DFT results

Crystal  Space group  Functional  Result  measured
CsV(SO4)2  R-3  hybrid DFT (HSE06)  computed direct band gap 3.47 eV  -
RbPb2YF8  Pmmm  hybrid DFT (HSE06)  computed direct band gap 5.90 eV; computed Eg (with SOC) 5.32 eV; computed minimum vertical band gap in the presence of SOC 5.54 eV  -
Ga2SbTe4  P4/nnc  r2SCAN+rVV10  computed direct band gap 1.04 eV; computed Eg (with SOC) 0.90 eV  -
Rb2SnAs2  #72  hybrid DFT (HSE06)  computed direct band gap 1.87 eV; computed Eg (with SOC) 1.58 eV; computed minimum vertical band gap in the presence of SOC 1.79 eV  -
C6H18N2O10Te2V2  #14  hybrid DFT (HSE06)  computed direct band gap 4.38 eV; computed Eg (with SOC) 4.30 eV  -
Sr14Nb6O29  #1  DFT (r2SCAN)  computed direct band gap 3.83 eV  -
ilmenite-type NiMnO3  #148  GW (G₀W₀@r2SCAN)  computed direct band gap 2.48 eV; computed Eg (with SOC) 2.41 eV; absolute energy difference between the majority- and minority-spin VBMs 0.27 eV; absolute energy difference between the majority- and minority-spin CBMs 0.11 eV; quasiparticle weight at the valence band maximum 0.64; Z_CBM 0.67  NiMnO3 (rhombohedral, R-3): band gap 2.2 eV (nanostructure, UV-visible absorption)
monoclinic cacodylic acid (C2H7AsO2)  -  hybrid DFT (HSE06)  computed direct band gap 6.53 eV; computed Eg (with SOC) 6.53 eV  -
YScBr3  #12  hybrid DFT (HSE06)  computed direct band gap 1.22 eV; computed Eg (with SOC) 1.05 eV  -
CdInAlTeSe3  #1  hybrid DFT (HSE06)  computed direct band gap 2.13 eV; computed Eg (with SOC) 2.01 eV; computed minimum vertical band gap in the presence of SOC 2.01 eV  -
BaCaTc2O8  #164  hybrid DFT (HSE06)  computed direct band gap 1.77 eV  -
Y2MgZrO6  #14  hybrid DFT (HSE06)  computed direct band gap 6.38 eV; computed Eg (with SOC) 6.11 eV  -
AcNpN2I  #11  r2SCAN+rVV10  computed direct band gap 0.61 eV; computed Eg (with SOC) 0.35 eV  -
RbCrUO6(OH)·H2O  P21/c  hybrid DFT (HSE06)  computed direct band gap 3.85 eV; computed Eg (with SOC) 3.75 eV; computed minimum vertical band gap in the presence of SOC 3.75 eV  -
C7H4Cl2N4  #14  hybrid DFT (HSE06)  computed direct band gap 4.35 eV; computed Eg (with SOC) 4.04 eV  -
Bi3B7O12  #2  hybrid DFT (HSE06)  computed direct band gap 1.32 eV; computed Eg (with SOC) 0.49 eV; computed minimum vertical band gap in the presence of SOC 0.50 eV  -
K2VCl4F  #123  r2SCAN+U+rVV10  computed direct band gap 1.65 eV  -
CaMg3GeN4  #88  hybrid DFT (HSE06)  computed direct band gap 3.49 eV; computed Eg (with SOC) 3.40 eV  -
Sr2RhTaO6  #87  GW (G₀W₀@r2SCAN)  computed direct band gap 3.01 eV; quasiparticle weight at the valence band maximum 0.75; Z_CBM 0.77; computed Eg (with SOC) 2.95 eV; computed minimum vertical band gap in the presence of SOC 2.95 eV  -
AgZn2GaTe4  #121  hybrid DFT (HSE06)  computed direct band gap 1.74 eV; computed Eg (with SOC) 1.47 eV; computed minimum vertical band gap in the presence of SOC 1.47 eV  -
Mg2Al2Po5  #164  hybrid DFT (HSE06)  computed direct band gap 0.27 eV; computed Eg (with SOC) 0.00 eV  -
C28H40N2  #2  hybrid DFT (HSE06)  computed direct band gap 3.48 eV; computed Eg (with SOC) 3.48 eV  -
C15H14O2  #2  hybrid DFT (HSE06)  computed direct band gap 4.00 eV; computed Eg (with SOC) 3.89 eV  -
TaIrS4  Pmn21  hybrid DFT (HSE06)  computed direct band gap 1.06 eV; computed Eg (with SOC) 0.99 eV; computed minimum vertical band gap in the presence of SOC 1.05 eV  -